Simulation summary

crystal & symmetry & system & observed & theory & result \\
\hline
NbW & Cmmm & - & - & vdW-DF-cx & volume 16 Å³/atom \\
Na₂S₄SnTh & P2/m & - & - & PET-MAD-S 1.6 (machine-learned potential) & bulk modulus 42 GPa \\
Ag₂Rb₂Se₄Ti & C222 & - & - & BEEF-vdW & calculated band gap 1.4 eV \\
zinc-blende HgSe & - & +2% biaxial strain parallel to (110) & unstrained HgSe (F-43m): volume = 27.98 Å³/atom (diffraction) & DFT-PBEsol & volume 29 Å³/atom \\
PtS₄Se₂Te₂Ti₃ & P1 & - & - & r²SCAN+D3(BJ) & bulk modulus 34 GPa \\
Cl₄Cs₂RbTl & I4/mmm & - & - & DFT-r2SCAN & electron effective mass 0.75 m_e \\
AlTa & P-6m2 & - & - & SG4 & volume 17 Å³/atom \\
Mg₃MoP₄ & Pmn2₁ & -0.5% axial strain in the [100] direction & - & DFT-HSE06 & lattice constant a 8.095 Å; lattice constant b 7.084 Å; lattice constant c 6.573 Å; density 2.579 g/cm³; mean distance to the nearest neighbour 2.371 Å; shortest distance from Mg to its first shell of neighbours 2.536 Å \\